Calculated properties

With r2SCAN+rVV10, we obtain for Be3Sb2P4 [P-1] an average volume per atom of 19 Å3/atom. With HSE06+D3, we obtain for NiAs-type VTe [P63/mmc] an average volume per atom of 22 Å3/atom. When it is measured, the volume is 20.61 Å³/atom (diffraction). Calculations on HfNi2N [P21/c] with DFT (r2SCAN) yield an average volume per atom of 11 Å3/atom. With r2SCAN+rVV10, we obtain for IrSb2O5 [Pmmn] an average volume per atom of 13 Å3/atom. Calculations on La2WO5(O2) [P3] with r2SCAN+rVV10 yield an average volume per atom of 14 Å3/atom. With r2SCAN+U+rVV10, we obtain for MnFeO2(OH) [C2/c] an average volume per atom of 10 Å3/atom. With r2SCAN+rVV10, we obtain for Sc2SnO5 [Cmc21] an average volume per atom of 13 Å3/atom. Calculations on Ga2TaSe5 [P-1] with r2SCAN+rVV10 yield an average volume per atom of 24 Å3/atom.